Simulation summary

[HSE03] Cd6SSe4Te (space group No. 156): computed smallest direct gap = 0.598 eV
[GFN1-xTB (tight binding)] ordered Sn0.625Ge0.375 (space group No. 215): Vickers hardness (empirical estimate) = 3.170 GPa, longitudinal speed of sound in a polycrystal = 4.005 km/s, transverse speed of sound in a polycrystal = 1.921 km/s, elastic Debye temperature = 207.8 K
[RPBE] ordered Sc0.5In0.5N (space group No. 166): volume = 13 Å³ per atom
[GLLB-SC] boron arsenide (space group No. 187): mean electron mass = 0.36 electron masses
[SevenNet-l3i5 (machine-learned potential)] intermetallic Gd2AuSn4 (space group No. 115), -2.4% uniaxial strain along [100]: volume = 27 Å³ per atom
[PBEsol] HfSnN2Cl2, 2D slab: mean distance to the nearest neighbour = 2.309 Å, height between the outermost atoms = 6.549 Å, lattice constant a = 3.511 Å, mean distance from the Sn site to its 4 nearest neighbours = 2.161 Å
[PBE] iron palladium (space group No. 221) (remark: not the ground state; without LO-TO splitting): top optical phonon = 170 cm⁻¹
[PBEsol] platinum cobalt nickel boride PtCo2NiB4 (space group No. 6), on the lattice of FeCo2NiB4: density of states within about 0.2 eV of the Fermi level = 0.476 states/eV per atom
[LDA] half-Heusler ScPtSb: hole mass (harmonic mean over directions) = 0.216 m_e
[PBE] calcium zirconium nickel germanide CaZrNi4Ge4 (space group No. 12), +1% biaxial strain in the (100) plane: density of states within about 0.2 eV of the Fermi level = 0.660 states/eV per atom
[r²SCAN] niobium tungsten selenide NbW3Se8 (space group No. 6) (remark: doubtful: it includes the strain energy of another functional's geometry): energy of formation = -0.6 eV per atom
[GFN1-xTB (tight binding)] Ti2CN (space group No. 123), -0.8% uniaxial strain along [100]: volume = 9 Å³ per atom
[MACE-MPA-0 (machine-learned potential)] magnesium iron hexahydride (space group No. 225): lowest optical phonon at the zone centre (negative if imaginary) = 191.9 cm⁻¹
[r²SCAN] silver mercury vanadium fluoride AgHgVF6 (space group No. 163): largest spin moment on one atom = 1.840 μB
[r²SCAN] Cd4ZnS3Se2 (space group R3m), +2.4% biaxial strain in the (0001) plane: mean electron mass = 0.13 electron masses
[PW91] dhcp cobalt: volume = 11 Å³ per atom [experiment: Co (Fm-3m): volume 11.13 Å³/atom (291 K, diffraction)]